First-principles data

## MgZnTe2 (P-4m2), +3% biaxial strain in the (001) plane
PBE results
volume: 32.6 Å^3/atom

## TiSi3O8 (Cmmm, no. 65)
PBE+U results
volume: 8.8 Å^3/atom

## ordered Ga1.5Al0.5O3 (R3, no. 146), -1.5% isotropic strain within the (0001) plane
PBE results
volume: 9.6 Å^3/atom

## MnZnSe2 (P3m1, no. 156), -2.4% isotropic strain within the (11-20) plane
PBEsol results
volume: 23.0 Å^3/atom

## SiCO4 (P21, no. 4)
r2SCAN results
volume: 10.6 Å^3/atom

## SnZn3Te4 (P4/mmm), at 2 GPa
PBE results
volume: 25.3 Å^3/atom

## Ge (Ia-3), +1.5% biaxial strain in the (110) plane
PET-OMat-S (machine-learned potential) results
volume: 22.3 Å^3/atom
experiment: unstrained Ge (Fd-3m): volume = 22.63 Å³/atom (diffraction)

## lucabindiite (KAs4O6Cl)
SevenNet-l3i5 (machine-learned potential) results
volume: 18.7 Å^3/atom
experiment: volume = 17.68 Å³/atom (diffraction)

## Ga2AlN3 (P3m1, no. 156), P3m1 ordered phase, 17% dissimilar pairs
PBEsol results
volume: 11.1 Å^3/atom

## ordered TiSi0.5Ge1.5 (C222, no. 21)
r2SCAN results
volume: 15.4 Å^3/atom

## ReSTe (P63mc)
LDA results
volume: 19.4 Å^3/atom
experiment: ReSTe (F-43m): volume = 21.11 Å³/atom (296 K, diffraction)

## Pd3Ni4Ge4Si (I4mm, no. 107), +1% isotropic strain within the (001) plane
PET-OMat-S (machine-learned potential) results
volume: 14.2 Å^3/atom

## V2RuNiSi2 (R3m, no. 160)
PBEsol results
volume: 14.2 Å^3/atom

## InSn (P63/mmc), +0.5% biaxial strain in the (11-20) plane
PBE+D3(BJ) results
volume: 29.2 Å^3/atom

## AlAs, under 2 GPa pressure
LDA results
volume: 21.8 Å^3/atom
experiment: AlAs (F-43m) at ambient pressure: volume = 22.67 Å³/atom (diffraction)

## NaCl-type LiI, under 2 GPa pressure
PBEsol results
volume: 23.9 Å^3/atom
experiment: LiI (Fm-3m) at ambient pressure: volume = 27.00 Å³/atom (diffraction)

## ordered Hf0.25Zr0.75Se2 (P-43m, no. 215), under 1 GPa pressure
GFN1-xTB (tight binding) results
volume: 23.3 Å^3/atom

## NbMoO4 (C2/m, no. 12), -1.2% isotropic strain within the (010) plane
r2SCAN results
volume: 11.2 Å^3/atom

## Ti2ZrMoSi4 (Pm, no. 6), uniaxially strained by -2% along [001]
PET-OMAD-S (machine-learned potential) results
volume: 14.8 Å^3/atom

## CaGa2H2 (P-3m1)
PBEsol results
volume: 13.7 Å^3/atom

## ordered Ga0.75Al0.25Sb0.25P0.25As0.5 (Pm, no. 6), +1.5% isotropic strain within the (001) plane
GFN1-xTB (tight binding) results
volume: 24.6 Å^3/atom

## ordered Ga0.5Al0.5As0.5Sb0.5 (R3m, no. 160)
LDA results
volume: 25.3 Å^3/atom

## rock-salt KI
RPBE results
volume: 50.3 Å^3/atom
experiment: volume = 44.09 Å³/atom (diffraction)

## ScInGaBN4 (P2/m)
PBEsol results
volume: 12.8 Å^3/atom